According to r2SCAN, S2SeTe3Zn6 in No. 1 has a formation energy of -0.72 eV/atom. According to HSE06, a neutral W_{Al} center (next to 6 Al and 6 Ti) in Al2C2Ti3W in No. 156 (supercell size: 32 atoms) has a density of states within about 0.4 eV of the Fermi level of 0.333 states/eV per atom. At the r2SCAN level, Ni2ScYZn(010) surface in No. 44 (10.4 Å slab) shows a mean distance to the nearest neighbour of 2.483 Å, a distance between the film's outermost nuclei of 9.614 Å and a shortest distance between two atoms of 2.207 Å. According to r2SCAN, a neutral V_{In} center (site 2 of 4) in Al3AsIn4P6 in No. 160 (42-site supercell, all Δμ = 0 relative to the elemental phases) has a formation energy of 4.72 eV. At the r2SCAN level, O3SiV in No. 15 (remark: not the ground state) shows a lattice constant a of 9.498 Å, a lattice constant b of 8.985 Å, a lattice constant c of 5.047 Å, a density of 3.989 g/cm³, a mean distance to the nearest neighbour of 1.715 Å and a β of the conventional cell of 100.9 °. At the PBEsol level, Fe4Mo in No. 2 shows a net magnetic moment of 1.64 μB/atom. According to rev-vdW-DF2+SOC, rhombohedral chromic chloride in No. 148 has a net magnetic moment of 0.75 μB/atom. In the lab, it shows a saturation moment per atom of 0.75 μB (rhombohedral low-temperature phase, in a saturating field, 2 K, magnetization). According to HISS, La2OSe2 in No. 36 has a calculated band gap of 3.04 eV. According to r2SCAN+D3(BJ), Ag2IrBr6 in R-3 has a formation energy of -0.56 eV/atom. At the r2SCAN level, NbSn3S8 in C2/m shows a density of states within about 0.4 eV of the Fermi level of 0.206 states/eV per atom. According to HSE06, a neutral Ga-on-Hf antisite (14-fold site) in Hf6CuGa2 in P-62m (27-atom cell) has a density of states within about 0.4 eV of the Fermi level of 0.569 states/eV per atom. At the MACE-MPA-0 (machine-learned potential) level, Nb3Ti3Zr(010) surface in No. 11 (11.8 Å slab) shows a surface energy of 1.71 J/m2. At the BEEF-vdW level, a neutral Se_{Bi} center in Bi2GeSe4 in No. 166 (+0.8% biaxial strain in the (0001) plane of the ordered structure, 28-atom supercell) shows a density of states within about 0.4 eV of the Fermi level of 0.427 states/eV per atom. According to MACE-MPA-0 (machine-learned potential), Fe5Ni3B4 in Amm2 has a shear modulus (Hill average) of 121.8 GPa, a Young's modulus (Hill average) of 309.2 GPa, a highest zone-centre vibration of the computed cell of 524.3 cm⁻¹, a Poisson's ratio (Hill average) of 0.270, a longitudinal speed of sound in a polycrystal of 7.077 km/s and a transverse speed of sound in a polycrystal of 3.972 km/s. According to HSE06, a (001)-oriented film of Cu4NiPt4 (~7 Å thick, indexed on the ordered crystal's axes, outermost Cu replaced by Ag) has a density of states within about 0.2 eV of the Fermi level of 0.516 states/eV per atom. At the r2SCAN level, Br3FrMn in No. 194 (remark: not the ground state) shows a formation energy of -1.72 eV/atom. According to HSE06, InPd8Sn2(001) surface in No. 71 (6.1 Å slab) has a work function of 4.90 eV. According to r2SCAN, vanadium replacing Ti in Fe3ScTi2 in No. 123 (1-in-8 replacement) has a density of states within about 0.4 eV of the Fermi level of 0.511 states/eV per atom. At the GAM level, a sheet of TaSe2 in P-6m2 (1 layer) (remark: doubtful: it includes the strain energy of another functional's geometry) shows a formation energy of -0.33 eV/atom. At the LDA level, W substituting for Ti in TiNb5 in C2/m (1 in 4) (remark: doubtful: it includes the strain energy of another functional's geometry) shows a substitution energy of -0.20 eV. At the r2SCAN level, In2IrRh(110) surface in No. 225 (9.1 Å slab) shows a work function of 4.78 eV. At the optB88-vdW level, LiC2HO2(010) surface in No. 2 (14.1 Å slab) shows a calculated band gap of 2.93 eV. According to PBEsol, a K_{Sr} center in BLiO3Sr in No. 14 (1-in-4 replacement) has a calculated widest gap near the Fermi level of 4.484 eV and a calculated gap between filled and empty levels of 0.000 eV. In experiments on BLiO3Sr (P21/c), the optical gap is 5.81 eV (powder, Gd-doped phosphor study, sol-gel, diffuse reflectance). At the PBEsol level, Al3GeMnSiY3 in No. 174 shows a net magnetic moment of 0.19 μB/atom.